Computed values

ZnCu2SiTe2Se2 (space group C2) by HSE06 → calculated minimum direct band gap 1.39 eV, calculated energy gap including spin-orbit interaction 1.24 eV, crystal density 5.46 g/cc, ΔE vs. competing phases 16 meV per atom
ordered Sr0.75Ca0.25S (space group Cmmm) by HSE06 → calculated minimum direct band gap 3.43 eV, calculated energy gap including spin-orbit interaction 3.39 eV, crystal density 3.39 g/cc, ΔE vs. competing phases 13 meV per atom
Mg6SeS5 (space group C2/m) by HSE06 → calculated minimum direct band gap 3.62 eV
SnCdAg2Te2Se2 (space group Fmm2) by HSE06 → calculated minimum direct band gap 0.41 eV, calculated energy gap including spin-orbit interaction 0.32 eV
MnTb2SbO7 (space group Imma) by r²SCAN+U (remark: 4f levels left out) → calculated minimum direct band gap 0.75 eV
Al2GeS (space group I-42d) by HSE06 → calculated minimum direct band gap 2.14 eV, calculated energy gap including spin-orbit interaction 1.76 eV
In2CaO4 (space group P-6) by HSE06 → calculated minimum direct band gap 3.40 eV, calculated energy gap including spin-orbit interaction 3.40 eV, crystal density 6.23 g/cc, ΔE vs. competing phases 53 meV per atom [lab value: In2CaO4 (Pnma): band gap = 3.2 eV (powder, approximate, RuO2-loaded photocatalyst); In2CaO4 (orthorhombic, Pnma): band gap = 3.88 eV (powder, diffuse reflectance)]
ScLiSiO4 (space group Pnma) by HSE06 → calculated minimum direct band gap 6.65 eV
TlTaO3 (space group C2/m) by HSE06 → calculated minimum direct band gap 4.21 eV, calculated energy gap including spin-orbit interaction 3.66 eV, crystal density 8.38 g/cc, ΔE vs. competing phases -54 meV per atom
ZnAg2SiO4 (space group Pc) by HSE06 → calculated minimum direct band gap 2.33 eV, calculated energy gap including spin-orbit interaction 2.18 eV
WO3 (space group R3c) by HSE06 → calculated minimum direct band gap 3.53 eV [lab value: WO3 (P21/c): smallest direct gap = 3.5 eV (direct optical gap, photoelectrochemical)]
Al2InN3 (space group P6_3mc) by HSE06 → calculated minimum direct band gap 2.47 eV
SnZrO3 (space group R-3) by HSE06+D3 → calculated minimum direct band gap 3.70 eV, calculated energy gap including spin-orbit interaction 2.80 eV, crystal density 5.16 g/cc, ΔE vs. competing phases 187 meV per atom
SnSrTeO6 (space group P312) by HSE06 → calculated minimum direct band gap 4.72 eV, calculated energy gap including spin-orbit interaction 4.59 eV
Ta2BiO6F (space group Imma) by HSE06 → calculated minimum direct band gap 3.82 eV, calculated energy gap including spin-orbit interaction 3.31 eV
orthorhombic-I ZrO2 (space group Pbca) by HSE06 → calculated minimum direct band gap 5.52 eV, calculated energy gap including spin-orbit interaction 5.38 eV [lab value: ZrO2 (monoclinic, P21/c): smallest direct gap = 5.3 eV (electron energy loss spectroscopy); ZrO2 (phase not stated): band gap = 5.7 eV (approximate)]
TiTlSbO6 (space group P312) by HSE06 → calculated minimum direct band gap 3.21 eV, calculated energy gap including spin-orbit interaction 2.95 eV
α-Zn3P2 (space group P42/nmc) by HSE06 → calculated minimum direct band gap 1.20 eV [lab value: band gap = 1.5 eV (300 K, direct)]
SnPbTe2 (space group R-3m) by HSE06 → calculated minimum direct band gap 0.66 eV
Hg4Ag5P8Cl5 (space group C2/m) by HSE06 → calculated minimum direct band gap 2.25 eV, calculated energy gap including spin-orbit interaction 1.96 eV
Cu2CdGeSe2S2 (space group C2) by HSE06 → calculated minimum direct band gap 1.20 eV, calculated energy gap including spin-orbit interaction 1.17 eV
Mg3La4O9 (space group Cc) by HSE06 → calculated minimum direct band gap 4.67 eV
ZnNaRbP2O7 (space group P2_1/c) by HSE06 → calculated minimum direct band gap 6.38 eV
In3YS6 (space group R3) by HSE06 → calculated minimum direct band gap 2.20 eV, calculated energy gap including spin-orbit interaction 2.06 eV
AlZn2O2N (space group P6_3mc) by HSE06 → calculated minimum direct band gap 3.22 eV, crystal density 5.00 g/cc, ΔE vs. competing phases 60 meV per atom
NiC2O4 (space group P2_1/c) by HSE06 → calculated minimum direct band gap 5.05 eV
cubic ZrCaO3 (space group Pm-3m), nonmagnetic calculation by r2SCAN → calculated minimum direct band gap 4.23 eV
pyrochlore Y2Ge2O7 (space group Fd-3m) by HSE06 → calculated minimum direct band gap 5.39 eV, crystal density 5.97 g/cc, ΔE vs. competing phases 11 meV per atom
SnSr2 (space group Pnma) by HSE06 → calculated minimum direct band gap 0.53 eV
CsTaP2O8 (space group C2/m) by HSE06 → calculated minimum direct band gap 5.17 eV, crystal density 4.00 g/cc, ΔE vs. competing phases -28 meV per atom
HgCu2CaBa2O6 (space group P4/mmm) by r2SCAN → calculated minimum direct band gap 1.16 eV
Ta4Ti3Sr2O18 (space group P2_1/c) by HSE06 → calculated minimum direct band gap 4.68 eV